ZnMg3RbPAs2 (Pmm2, no. 25); PET-OMat-S+D3(BJ) (machine-learned potential); volume 23.4 Å³/atom
NbHfWO6 (P312, no. 149); PET-OMat-S (machine-learned potential); volume 12.5 Å³/atom
NbHfF6 (Fm-3m, no. 225); WC; volume 17.6 Å³/atom
AuPd2Zr (I4/mmm, no. 139), at p = 10 GPa; r²SCAN+SOC; volume 15.9 Å³/atom
BiInTi6 (Pm-3, no. 200); r²SCAN+rVV10; volume 18.1 Å³/atom
ReB2-type ruthenium diboride (P63/mmc, no. 194), +1% uniaxial strain parallel to [0001]; r²SCAN+SOC; volume 8.9 Å³/atom; vs measured: unstrained RuB2 (Pmmn): volume = 8.97 Å³/atom (diffraction)
AlGa4N4As (I-4m2, no. 119); DFT (LDA); volume 12.8 Å³/atom
Al3BP3Sb (P3m1, no. 156), at p = 4 GPa; TM; volume 18.9 Å³/atom